crystal; space group; system; theory; remark; result; experiment
ScO2; Fm-3m; -; MACE-MPA-0 (machine-learned potential); -; formation energy -2.7 eV atom⁻¹; -
CuGeLa; P-6m2, hexagonal; -0.75% biaxial strain in the (0001) plane; WC; -; "near-Fermi-level density of states (DOS, window half-width ≈ 0.2 eV) 0.731 states/eV per atom; average vF 2.513 10⁵ m/s; E_strain 1.585 meV per atom; average in-plane stress (σxx + σyy)/2 (tensile > 0) -1.484 GPa"; -
CoHfPd2; P4/mmm, tetragonal; -; PBEsol+SOC; -; total magnetic moment per atom 0.2 Bohr magnetons per atom; -
AsMn4PSb2; P-3m1, trigonal; -; SevenNet-0 (machine-learned potential); -; lowest ω_opt(Γ) (< 0 if imaginary) 59.31 cm⁻¹; -
CaHg4O8Sr3; Pm, monoclinic; -; SG4; -; effective mass of electrons 0.34 m_e; -
CuIn5; P4/mmm, tetragonal; -; SevenNet-0 (machine-learned potential); -; formation energy 0.0 eV atom⁻¹; -
C2H2BClF3N; P-1, triclinic; at 1.5 GPa; r2SCAN+D3(BJ); -; V/N 11 Å³/atom; C2H2BClF3N (P-1) at ambient pressure: volume 12.98 Å³/atom (173 K, diffraction)
K2NaTa3O9; P-3m1; -; PBEsol; -; "GH 124.1 GPa; Hill-averaged Young's modulus 309.7 GPa; single-crystal elastic constant C11 362.5 GPa; single-crystal elastic constant C12 109.9 GPa; single-crystal elastic constant C13 142.8 GPa"; -
CsO4Rb2Re; I-4, tetragonal; -; r2SCAN-L; -; hole eff. mass (directional harmonic avg.) 3.931 m_e; -
Ba4Bi4GeSn; Cm, monoclinic; +1.2% biaxial strain in the (010) plane; PET-OMat-S (machine-learned potential); -; "E_strain 1.565 meV per atom; average in-plane stress (σxx + σyy)/2 (tensile > 0) 0.518 GPa"; -
AsGa3PSb; P3m1, trigonal; P3m1 order with 25% unlike pairs; PET-MAD-S 1.6 (machine-learned potential); -; bulk modulus K 61 GPa; -
Ba3FeO9Sn2; P-3m1, trigonal; at 10 GPa; sX-LDA; -; total magnetic moment per atom 0.3 Bohr magnetons per atom; -
IrLiSn2; Cmcm, orthorhombic; -; PET-OMat-S (machine-learned potential); doubtful: it relaxed to a cell whose proportions differ from the given one's by over 8%; bulk modulus K 71 GPa; -
Mg2HfZrRh2Ga2; Fmm2; -; HSE06; -; near-Fermi-level density of states (DOS, window half-width ≈ 0.4 eV) 0.346 states/eV per atom; -
CF5NS2; P-1, triclinic; -; CAM-B3LYP; -; computed direct band gap 7.869 eV; -
Cu4PdSr; P-6m2, hexagonal; -; PET-MAD-S 1.6 (machine-learned potential); -; bulk modulus K 82 GPa; -